First-principles data

Na₄BaSb₂ (R-3m, No. 166) | GW (G₀W₀@HSE06) | calculated Eg^dir 1.599 eV
Pb₂SeTe (P-6m2, No. 187) | r²SCAN+SOC | calculated Eg^dir 0.155 eV; vs experimental value: PbSe0.5Te0.5 (alloy, Fm-3m): band gap 0.3 eV (300 K, optical gap)
TlBiS₂ (R-3m, No. 166), at 2 gigapascals | WC | calculated Eg^dir 0.227 eV; vs experimental value: TlBiS2 (R-3m) at ambient pressure: band gap 0.4 eV
Sn3SeS5 (R3), -2.25% uniaxial strain along [11-20] | r²SCAN+D3(BJ) | calculated Eg^dir 1.592 eV
RbCsAg3AuAs2 (Cm) | HISS+SOC | calculated Eg^dir 1.524 eV | harmonic mean of the directional hole effective masses 0.437 m_e
In₂AlGaP₂Sb₂ (Cm, No. 8), (010) biaxial strain, ε = -0.8% | HSE06 hybrid DFT | calculated Eg^dir 1.142 eV | strain-induced change in total energy 1.414 meV per atom | mean in-plane stress σ∥ (positive = tensile) -1.051 GPa
Na₂HfWO₆ (R-3, No. 148) | HISS+SOC | calculated Eg^dir 4.574 eV | polycrystalline shear modulus in the Voigt-Reuss-Hill approximation 61.60 GPa | Young's modulus E in the Hill approximation 162.1 GPa | C11 273.7 GPa | C12 74.50 GPa | C13 92.45 GPa
Al₂PSb (R3m, No. 160), at 2 gigapascals | revM06 | calculated Eg^dir 2.424 eV
CsAuO₂ (C2/m, No. 12) | DFT (PBEsol) | calculated Eg^dir 1.227 eV
MgZnO2 (P-6m2), at 8 GPa | HSE06 hybrid DFT | calculated Eg^dir 3.849 eV; vs experimental value: MgZnO2 (alloy, P63mc): band gap 4.5 eV (film)
KZn₂BO₃Cl₂ (R32, No. 155) | MGGAC | calculated Eg^dir 5.137 eV
InGaBP3 (P3m1) | GW (G₀W₀@PBEsol) | calculated Eg^dir 0.721 eV
Ag₂CdPbS₄ (I-42m, No. 121) | B1WC | calculated Eg^dir 0.344 eV
Cs₂NaRhF₆ (Fm-3m, No. 225), +4.5% (001) biaxial strain, out-of-plane dimension fixed | r²SCAN50 | calculated Eg^dir 8.794 eV
Sr₂ScNbO₆ (R-3, No. 148) | HSE06 hybrid DFT | calculated Eg^dir 4.735 eV
BaSrZnTeO₆ (Cm, No. 8) | HSE06 hybrid DFT | calculated Eg^dir 3.058 eV
Cs₂TlInBr₄ (P2/m, No. 10) | GW (G₀W₀@r²SCAN) | calculated Eg^dir 4.597 eV
YTaO₄ (Cmc2₁, No. 36) | HSE06 hybrid DFT | calculated Eg^dir 5.415 eV; vs experimental value: YTaO4 (C2/c): band gap 5.0 eV (transmittance)
Na₄AuIBrCl (P2/m, No. 10), uniaxial [001] strain of -0.8% | HSE06 hybrid DFT | calculated Eg^dir 2.889 eV
Mg₅CdZn₂O₈ (P4/mmm, No. 123), at 2.5 gigapascals | GW (G₀W₀@r²SCAN) | calculated Eg^dir 4.927 eV
monoclinic ZrO2 (P21/c) | revTPSS | calculated Eg^dir 3.775 eV; vs experimental value: smallest direct gap 5.3 eV (monoclinic, electron energy loss spectroscopy)
Be₂Hg₂STe₃ (Pmm2, No. 25), (001) biaxial strain, ε = -1% | r²SCAN0 | calculated Eg^dir 1.865 eV
MgBe₂ZnS₄ (P-42m, No. 111), +2% (001) biaxial strain, out-of-plane dimension fixed | HSE06 hybrid DFT | calculated Eg^dir 4.264 eV | strain-induced change in total energy 7.337 meV per atom | mean in-plane stress σ∥ (positive = tensile) 3.211 GPa
K₂YBiS₄ (P2/m, No. 10), uniaxial [100] strain of +0.75% | HISS+SOC | calculated Eg^dir 2.614 eV | strain-induced change in total energy 0.366 meV per atom | longitudinal stress in uniaxial tension (+) or compression (−) 0.595 GPa
HgAlPSe (R3m, No. 160) | HSE06 hybrid DFT | calculated Eg^dir 1.380 eV
Ba₂PtH₄ (I4/mmm, No. 139) | HSE06 hybrid DFT | calculated Eg^dir 2.534 eV | harmonic mean of the directional hole effective masses 0.998 m_e
vacancy-ordered double perovskite Rb2SnCl6 (Fm-3m) | WC | calculated Eg^dir 2.483 eV; vs experimental value: optical gap 4.42 eV (powder, diffuse reflectance)
SrTiNb₂O₈ (C2/m, No. 12) | HSE06 hybrid DFT | calculated Eg^dir 4.557 eV
BaMg5P4 (P-3m1) | r2SCAN meta-GGA | calculated Eg^dir 1.867 eV
AgSnBr₃ (P1, No. 1), at the lattice parameters of AgSnCl₃ | ωB97X | calculated Eg^dir 7.485 eV
InNbO₄ (P2₁2₁2, No. 18) | r2SCAN meta-GGA | calculated Eg^dir 2.777 eV
SnS₂ (R-3m, No. 166) | HSE06+D3(BJ) | calculated Eg^dir 2.520 eV; vs experimental value: SnS2 (P-3m1): smallest direct gap 2.88 eV (optical measurement)